Computed values

| Formula | Symmetry | System | Theory | Remark | Result | lab value |
|---|---|---|---|---|---|---|
| InGa2Al3N6 | Cm, monoclinic | - | DFT-PBEsol | - | volume 12 A^3/atom | - |
| Mg2Zn3Te5 | R3m, rhombohedral | - | MACE-MPA-0 (machine-learned potential) | - | E_form -0.6 eV/atom | - |
| BaAuInAs2 | P3m1, trigonal | -3% [0001] uniaxial strain | MACE-MPA-0 (machine-learned potential) | - | lowest optical phonon frequency at Γ (imaginary shown as negative) 47.22 cm-1 | - |
| VHf | Pm-3m, cubic | - | DFT-PBEsol | not the ground state | Debye temperature Θ_D from the average sound velocity 197.2 K | - |
| PtSSe | Cm, monoclinic | - | rVV10 | - | theoretical bandgap energy 0.0 eV | - |
| CdZn6O7 | R3m, rhombohedral | - | MACE-MPA-0 (machine-learned potential) | - | polycrystalline shear modulus in the Voigt-Reuss-Hill approximation 35.62 GPa; Hill-averaged Young's modulus 97.17 GPa; stiffness matrix element C11 178.5 GPa; stiffness matrix element C12 89.63 GPa; stiffness matrix element C13 81.88 GPa; stiffness matrix element C33 209.2 GPa | - |
| Li2PdSb | F-43m, cubic | - | DFT (LDA) | - | volume 15 A^3/atom | - |
| Cs2ScTa2O8 | P4/mmm, tetragonal | lattice fixed to that of Cs2LaTa2O8 | DFT-PBE | - | theoretical bandgap energy 0.0 eV | - |
| TiSiC2 | P3m1 | +1% biaxial strain in the (0001) plane | DFT-PBE | - | theoretical E_g^dir 1.169 eV | - |
| Ag2CuSn | P3m1 | - | PET-OMat-S (machine-learned potential) | without LO-TO splitting | top zone-centre optical mode 180 cm-1 | - |
| GaBP2 | P-4m2, tetragonal | lattice fixed to that of AlBP2 | HSEsol | - | theoretical E_g^dir 1.475 eV | - |
| TaWS4 | - | free-standing 2D crystal, uniaxially strained in-plane by +2.25%, normal to a shortest lattice vector, remaining dimensions unchanged | DFT-PBE | - | theoretical bandgap energy 0.0 eV | - |
| zinc blende indium antimonide | - | - | DFT-PBEsol | - | Vickers hardness (empirical model) 3.156 GPa; longitudinal sound velocity v_l (polycrystalline) 3.543 km s⁻¹; transverse acoustic velocity v_T in polycrystalline form 1.909 km s⁻¹; Debye temperature Θ_D from the average sound velocity 195.4 K | microindentation hardness = 225 kgf/mm² (zinc blende, 20 g load, PMT-3 microhardness tester), longitudinal speed of sound = 3.4 km/s, transverse speed of sound = 1.91 km/s (293 K), Debye temperature = 200 K (zincblende, from elastic constants) |
| SnPbGe2 | Pmm2, orthorhombic | -1.6% isotropic strain within the (100) plane | PET-OMAD-S (machine-learned potential) | - | energy difference ΔE with respect to the unstrained lattice 3.033 meV atom⁻¹; mean in-plane stress (negative in compression) -1.065 GPa | - |
| Fe2MnNi | P2/m | - | DFT-PBE | not the ground state | volume 11 A^3/atom | - |
| Ga4Se3S | P3m1, trigonal | - | PBEsol+D3(BJ) | - | m_e* 0.12 m₀ | - |
| TlScTe2 | R-3m, rhombohedral | - | DFT-PBEsol | doubtful: the gap is so narrow that the bands may be crossed or inverted | theoretical bandgap energy 0.0 eV | - |
| In2NP | P3m1 | - | DFT (LDA) | - | volume 20 A^3/atom | - |
| In2AsP | P3m1, trigonal | +2% isotropic strain within the (0001) plane | GFN1-xTB (tight binding) | - | energy difference ΔE with respect to the unstrained lattice 7.014 meV atom⁻¹; mean in-plane stress (negative in compression) 2.038 GPa | - |
| tetragonal molybdenum digermanide | - | - | DFT-r2SCAN | - | volume 15 A^3/atom | MoGe2 (Pnma): volume = 15.65 Å³/atom (diffraction) |
| Hf3S4Se2 | P-3m1, trigonal | +1% isotropic strain within the (0001) plane | HSE06@PBE | - | theoretical bandgap energy 1.5 eV | - |
| K2MgHfO4 | C2/m, monoclinic | +2% [001] uniaxial strain, lateral dimensions fixed | DFT-PBE | - | m_e* 0.83 m₀ | - |
| TiCoAs | Pnma, orthorhombic | - | DFT-PBE | - | volume 14 A^3/atom | - |
| ZrTiO4 | I-4m2 | -1% biaxial strain in the (001) plane | DFT (LDA) | - | lattice parameter a 3.822 Å; c-axis length 10.22 Å; crystallographic density D_x 4.519 g/cc; mean nearest-neighbor separation 1.961 Å; minimum first-shell distance around Ti 1.949 Å; largest Ti–ligand distance in the first coordination shell 1.959 Å | unstrained ZrTiO4 (orthorhombic, Pbcn): density = 5.15 g/cm³ (theoretical density from unit cell) |